Computed values

Crystal, Symmetry, System, Functional, Remark, Result, observed
1T-PtSe2, P-3m1, -, DFT (LDA), -, density of states within about 0.2 eV of the Fermi level 0.251 states/eV per atom, -
AuZr2(0 0 1) surface, I4/mmm, d_slab = 17.1 Å, LDA (VWN), -, density of states within about 0.2 eV of the Fermi level 1.024 states/eV per atom, -
CeFeNiSi(0 0 1) surface, Cmcm, d_slab = 6.0 Å, DFT-PBE, doubtful, density of states within about 0.2 eV of the Fermi level 1.602 states/eV per atom; spin polarisation near the Fermi level -49.74 %; largest spin moment on one atom 1.385 μB, -
Li2AgSn(1 1 0) surface, F-43m, d_slab = 9.3 Å, r²SCAN+rVV10, -, density of states within about 0.2 eV of the Fermi level 0.388 states/eV per atom, -
Ru, -, "(111) film, thickness ≈ 11 Å, Au substituted for the outermost Ru", DFT-r2SCAN, -, density of states within about 0.2 eV of the Fermi level 0.760 states/eV per atom, -
TaGe2, P6222, "(0001) surface, 6.7 Å film", DFT-PBEsol, -, density of states within about 0.2 eV of the Fermi level 0.677 states/eV per atom, -
In, -, "(001) film, thickness ≈ 9 Å, Au substituted for the outermost In", DFT-r2SCAN, doubtful, density of states within about 0.2 eV of the Fermi level 0.312 states/eV per atom, -
FeSi-type CrSi(0 0 1) surface, -, d_slab = 11.4 Å, DFT (LDA), doubtful, density of states within about 0.2 eV of the Fermi level 1.028 states/eV per atom, -
MgMnGe, P4/nmm, -, RPBE, -, density of states within about 0.2 eV of the Fermi level 0.575 states/eV per atom; spin polarisation near the Fermi level -30.24 %; largest spin moment on one atom 2.242 μB, "ordered moment 3.3 μB (for Mn, give or take 0.1, if the moments lie in the basal plane, at 2 K, by neutron diffraction)"
PdTaNbS6, Cm, "sheet, 2 layers", PBE+D3(BJ), -, density of states within about 0.2 eV of the Fermi level 0.156 states/eV per atom, -
PtNiGeSi, P4mm, "(110) surface, 7.1 Å film", DFT (LDA), -, density of states within about 0.2 eV of the Fermi level 0.359 states/eV per atom, -
WS2, Pmn2_1, "sheet, 1 layer thick", rev-vdW-DF2, -, density of states within about 0.2 eV of the Fermi level 0.213 states/eV per atom, -